Calculated properties

r2SCAN+U gives Na₄CoO₃ (Cc, no. 9) a bulk modulus B0 of 52 GPa. r2SCAN+U predicts that Li2FeScO4 (Imma) has a bulk modulus B0 of 128 GPa. DFT (r2SCAN) gives Rh₃BiH (Pm-3m, no. 221) a bulk modulus B0 of 200 GPa. DFT (r2SCAN) predicts that Ti₃Rh₂ (P4/mmm, no. 123) has a bulk modulus B0 of 179 GPa. r2SCAN+rVV10 predicts that ordered MgTe₀.₂₅Se₀.₇₅ (Pmn2₁, no. 31) has a bulk modulus B0 of 47 GPa. DFT (r2SCAN) gives Zn3Sb2O8 (C2/c) a bulk modulus B0 of 133 GPa. DFT (r2SCAN) gives RbNa3Li12Si4O16 (I4/m) a bulk modulus B0 of 77 GPa. DFT (r2SCAN) gives Ti₂ZnIn (P4/mmm, no. 123) a bulk modulus B0 of 105 GPa. r2SCAN+rVV10 predicts that Sr4Cu2O7 (P21/c) has a bulk modulus B0 of 110 GPa. r2SCAN+rVV10 gives In2TeS5 (P1) a bulk modulus B0 of 22 GPa. r2SCAN+U+rVV10 predicts that MgCr2O4 (Fd-3m) has a bulk modulus B0 of 191 GPa. In the lab, MgCr2O4 (Fd-3m) shows a bulk modulus of 198.2 GPa (powder, synchrotron XRD in diamond-anvil cell to 10 GPa). DFT-PBEsol predicts that Sc₃MgRu₂ (P4/mmm, no. 123) has a bulk modulus B0 of 86 GPa. DFT (r2SCAN) gives OsAl2 (P6422) (no spin) a bulk modulus B0 of 206 GPa. DFT-PBEsol gives Li₆Ag₂Sn (R-3m, no. 166) a bulk modulus B0 of 38 GPa. r2SCAN+rVV10 predicts that Ba₃BiO (Pm-3m, no. 221) has a bulk modulus B0 of 43 GPa. DFT (r2SCAN) predicts that Cs₂GeSe₃ (C2/m, no. 12) has a bulk modulus B0 of 13 GPa.